| crystal | space group | theory | remark | cell volume per atom [A^3/atom] | measured |
|---|---|---|---|---|---|
| Rb2PdSe2 | Immm | DFT-PBEsol | - | 28.6 | - |
| Sc$_3$RuCoAl$_3$Ga | No. 174 | MACE-MPA-0 (machine-learned potential) | - | 16.6 | - |
| Ni$_5$GaAs | No. 123 | DFT (r2SCAN) | - | 11.9 | - |
| Mg$_3$La$_4$Ge | No. 123 | DFT-PBEsol | - | 28.6 | - |
| Hf4Zr2S3 | P-1 | N12 | - | 18.8 | - |
| Y6Cu4AgAu | I4/mmm | vdW-DF2 | - | 23.4 | - |
| Hf2TaSi2 | P4/mbm | DFT (r2SCAN) | - | 17.1 | - |
| MgNb$_2$Ir$_3$ | No. 123 | PET-OMat-S (machine-learned potential) | - | 16.0 | - |
| In2Ge | Fm-3m | DFT-PBEsol | - | 25.9 | - |
| ZrCu$_3$ | No. 194 | EAM (force field) | - | 15.4 | - |
| SmCsSe2 | R-3m | PBEsol+U | - | 34.1 | - |
| ZnVO$_3$ | No. 2 | hybrid DFT (HSE06) | - | 13.9 | - |
| Zr4TiC5 | I4/mmm | PET-OMat-S (machine-learned potential) | - | 12.6 | - |
| Y5AgSe4 | C2/m | PET-MAD-S 1.6 (machine-learned potential) | - | 24.6 | - |
| HfZr$_2$ | No. 191 | r2SCAN+SOC | - | 22.6 | - |
| Li$_9$BiSb$_2$ | No. 71 | PET-MAD-S 1.6 (machine-learned potential) | - | 17.9 | - |
| tantalum(IV) selenide | No. 187 | rVV10 | - | 22.8 | TaSe2 (P63/mmc): volume 21.75 Å³/atom (diffraction) |
| Cs$_2$SiH$_6$ | No. 164 | PET-MAD-S 1.6 (machine-learned potential) | doubtful: it relaxed to a cell whose proportions differ from the given one's by over 8% | 15.9 | - |
| TaSiGe2 | P-4m2 | PET-OMat-S (machine-learned potential) | - | 23.4 | - |
| Zr4Ga2Se3S5 | Cm | DFT-PBEsol | - | 23.2 | - |
| Ag$_5$PdAl | No. 1 | DFT (r2SCAN) | - | 16.5 | - |
| V$_2$CrC$_2$ | No. 36 | DFT-PBEsol | - | 9.3 | - |
| Cd$_2$Sn$_2$PSb$_3$ | No. 5 | MS-PBEl | - | 32.6 | - |
| Mg$_5$NbO$_6$ | No. 12 | DFT-PBEsol | - | 9.8 | - |